| compound | symmetry | system | expt. | functional | remark | maximum zone-center phonon frequency (no LO-TO splitting) [cm^-1] |
|---|---|---|---|---|---|---|
| rhombohedral thallium arsenic selenide | R3m | - | - | PET-MAD-S 1.6 (machine-learned potential) | without LO-TO splitting | 236 |
| monoclinic Ag2YPS4 | C2/m | - | - | PET-OMAD-S (machine-learned potential) | without LO-TO splitting | 297 |
| tetragonal BaCdBiF | P4/nmm | uniaxially strained by -1% along [001] | - | DFT-PBE | without LO-TO splitting | 197 |
| orthorhombic YHf2V | Pmm2 | - | - | PET-OMat-S (machine-learned potential) | without LO-TO splitting | 160 |
| trigonal SiGe | P-3m1 | same cell size and shape as SiSn | Si0.5Ge0.5 (diamond-type random alloy, Fd-3m): highest zone-centre phonon 490 cm⁻¹ (film, 300 K, Raman scattering) | DFT-PBE | without LO-TO splitting | 366 |
| cubic Al3InP4 | P-43m | -0.5% equibiaxial strain in (001) | - | SevenNet-l3i5 (machine-learned potential) | without LO-TO splitting | 395 |
| SnGeSe2 | - | sheet, +4% biaxial strain in its plane | - | PET-OMAD-S (machine-learned potential) | without LO-TO splitting | 225 |
| CsCl-type BeNi | - | +1.6% equibiaxial strain in (001) | - | PET-MAD-S 1.6 (machine-learned potential) | without LO-TO splitting | 484 |
| trigonal YScAlN3 | P3m1 | - | - | DFT-PBEsol | without LO-TO splitting | 660 |
| cubic Ag2PtSn | F-43m | - | - | MACE-MPA-0 (machine-learned potential) | without LO-TO splitting | 134 |
| Pb2SrTi3O9 | Amm2 | - | - | SevenNet-0 (machine-learned potential) | without LO-TO splitting | 766 |
| rhombohedral strontium nitride bromide | R-3m | same cell size and shape as Sr2NCl | - | DFT-PBE | without LO-TO splitting | 374 |
| h-magnesium oxide | P6_3/mmc | under biaxial strain of -2.4% in the (11-20) plane, other dimensions fixed | unstrained MgO (rocksalt, Fm-3m): highest zone-centre phonon 396 cm⁻¹ (single crystal, 300 K, infrared spectroscopic ellipsometry) | DFT-PBE | without LO-TO splitting | 582 |
| Bi2O2Se | I4/mmm | - | - | PBE+D3(BJ) | without LO-TO splitting | 434 |
| tetragonal NaCuSe | P4/nmm | uniaxially strained by -2.4% along [110] | - | PET-MAD-S 1.6 (machine-learned potential) | without LO-TO splitting | 206 |
| 2H-LiNbS2 | P63/mmc | -3.6% uniaxial strain along [11-20], other dimensions held | - | DFT-PBEsol | without LO-TO splitting | 489 |
| tetragonal MnCoNi6 | P4/mmm | - | - | MACE-MPA-0 (machine-learned potential) | without LO-TO splitting | 256 |
| rhombohedral ScAlN2 | R-3m | - | - | DFT-PBE | without LO-TO splitting | 668 |
| SC16 gallium arsenide | Pa-3 | under an applied pressure of 4 GPa | GaAs (F-43m) at ambient pressure: highest zone-centre phonon 269.1 cm⁻¹ (polycrystal, 295 K, micro-Raman) | PET-OMat-S (machine-learned potential) | without LO-TO splitting | 258 |
| orthorhombic TiHfSi4 | F222 | - | - | PET-MAD-S 1.6 (machine-learned potential) | without LO-TO splitting | 382 |
| trigonal GaAlSb2 | P3m1 | under biaxial strain of -4.5% in the (11-20) plane, other dimensions fixed | - | DFT-PBE | without LO-TO splitting | 347 |
| cubic Sc3NbN4 | Pm-3m | - | - | DFT-r2SCAN | without LO-TO splitting | 544 |
| monoclinic Ga2AlAs3 | Cm | - | - | MACE-MPA-0 (machine-learned potential) | without LO-TO splitting | 329 |
| orthorhombic InGa2P3 | Imm2 | under an applied pressure of 2 GPa | - | DFT-PBEsol | without LO-TO splitting | 386 |